Calculated properties

WC run on monoclinic CuZnS2 (C2/m, no. 12) finished: volume = 16.1 Å^3/atom
PBE run on InN (indium mononitride), +0.5% biaxial strain in the (0001) plane finished: volume = 16.1 Å^3/atom [expt.: unstrained InN (P63mc): volume = 15.39 Å³/atom (diffraction)]
PET-MAD-S 1.6 (machine-learned potential) run on orthorhombic ordered W5Ge0.5Si2.5 (Fmm2, no. 42) finished: volume = 14.4 Å^3/atom
r2SCAN run on cubic Ta (elemental tantalum) (Im-3m, no. 229) finished: volume = 18.2 Å^3/atom [expt.: volume = 18.06 Å³/atom (diffraction)]
PBEsol run on CaIn2Sn (P4/mmm) finished: volume = 25.3 Å^3/atom
PBEsol run on orthorhombic HfSn3O8 (C222, no. 21), -2.25% biaxial strain in the (001) plane finished: volume = 13.6 Å^3/atom
r2SCAN run on orthorhombic Pt3PdSi2 (Amm2, no. 38) finished: volume = 14.5 Å^3/atom
PET-OMat-S+D3(BJ) (machine-learned potential) run on monoclinic As2Se3 (diarsenic triselenide) (C2/m, no. 12), -1% biaxial strain in the (100) plane finished: volume = 22.9 Å^3/atom [expt.: unstrained As2Se3 (C2/m): volume = 23.13 Å³/atom (diffraction)]
PBEsol run on Cu (copper), -0.8% uniaxial strain along [110] finished: volume = 11.3 Å^3/atom [expt.: unstrained Cu (Fm-3m): volume = 11.81 Å³/atom (diffraction)]
SevenNet-0 (machine-learned potential) run on EuGe2-type CaSi2 (P-3m1) finished: volume = 21.7 Å^3/atom [expt.: volume = 22.25 Å³/atom (diffraction)]
PBE run on rutile hafnium(IV) oxide (P4_2/mnm, no. 136) finished: volume = 12.7 Å^3/atom [expt.: HfO2 (P21/c): volume = 11.53 Å³/atom (diffraction)]
PET-OMat-S (machine-learned potential) run on orthorhombic NiAl (nickel monoaluminide) (Pnma, no. 62) finished: volume = 12.2 Å^3/atom [expt.: NiAl (Pm-3m): volume = 11.96 Å³/atom (diffraction)]
LDA run on orthorhombic Ba2ZrTiO6 (Amm2, no. 38) finished: volume = 13.6 Å^3/atom
r2SCAN run on monoclinic Ge2BiSc3Te8 (Pm, no. 6) finished: volume = 34.0 Å^3/atom
SevenNet-l3i5 (machine-learned potential) run on rhombohedral Al2CS (R-3m, no. 166), +1% uniaxial strain along [1-100] finished: volume = 12.7 Å^3/atom
r2SCAN run on wurtzite zinc monosulfide, started as wurtzite finished: volume = 19.6 Å^3/atom [expt.: volume = 19.81 Å³/atom (diffraction)]
PET-OMat-S+D3(BJ) (machine-learned potential) run on rhombohedral Zr3Si3N8 (R3, no. 146) finished: volume = 11.7 Å^3/atom
SevenNet-l3i5 (machine-learned potential) run on orthorhombic BaSrHfTiO6 (Pmm2, no. 25) finished: volume = 13.8 Å^3/atom
PBEsol run on orthorhombic TiVSi4 (F222, no. 22) finished: volume = 13.1 Å^3/atom
PBE+U run on rhombohedral AgCrSe2 (silver chromium diselenide) (R3m, no. 160) finished: volume = 22.1 Å^3/atom [expt.: volume = 20.66 Å³/atom (4 K, diffraction)]
LDA run on hexagonal GeSb2Te4 (R-3m) finished: volume = 28.7 Å^3/atom
PET-MAD-S 1.6 (machine-learned potential) run on orthorhombic BaLaLi10 (Pmmm, no. 47) (remark: doubtful: it relaxed to a cell whose proportions differ from the given one's by over 8%) finished: volume = 26.5 Å^3/atom
PBEsol run on hexagonal CsLaTi2Te6 (P-6m2, no. 187) finished: volume = 29.5 Å^3/atom
SevenNet-0 (machine-learned potential) run on orthorhombic NbZr3O8 (Pmm2, no. 25) finished: volume = 11.6 Å^3/atom